First-principles data

crystal	symmetry	case	functional	atomic volume [Å3/atom]	experimental value
Ga3P2N	Cc	+1% uniaxial strain along [100]	DFT (PBEsol)	16.8	-
KBiTe2	R-3m	-	SevenNet-0 (machine-learned potential)	38.1	-
MnCo2Pd	P4mm	+2% uniaxial strain along [110]	DFT (PBE)	13.0	-
SrCaCd4Bi4	P2/m	-3% biaxial strain in the (001) plane	DFT (PBEsol)	29.6	-
ordered Ge0.5Si0.5O2	I41md	+2.25% uniaxial strain along [001]	rigid-ion Morse (force field)	9.0	-
Mg4SSeTe2	Pm	-	MACE-MPA-0 (machine-learned potential)	29.7	-
FePdNi	Imm2	-1% uniaxial strain along [010]	EAM (force field)	12.6	-
In2GaSb3	Imm2	-	PET-MAD-S 1.6 (machine-learned potential)	32.9	-
AgCuAl2	P2/m	+1.2% biaxial strain in the (001) plane	r2SCAN meta-GGA	15.0	-
kesterite-type Cu2ZnSnSe4	-	-1.5% uniaxial strain along [001]	PET-OMAD-S (machine-learned potential)	22.6	unstrained Cu2ZnSnSe4 (I-42m): volume = 22.93 Å³/atom (diffraction)
ordered Mg0.5Cd0.5F2	Cmmm	+3% biaxial strain in the (010) plane	DFT (PBE)	14.3	-
AlCl3	C2/m	at 2 GPa	PBE+D3(BJ)	20.6	AlCl3 (C2/m) at ambient pressure: volume = 22.09 Å³/atom (diffraction)
ZrSe2	Fm-3m	-	rSCAN	23.7	-
Ba2ZrTiO6	P4mm	+3% biaxial strain in the (110) plane	PET-OMAD-S (machine-learned potential)	14.2	-
ordered Si0.375Ge0.625	Pm	+1% biaxial strain in the (010) plane	GFN1-xTB (tight binding)	23.7	-
ordered Ga0.5Al0.5P	P3m1	-	SCAN	20.3	-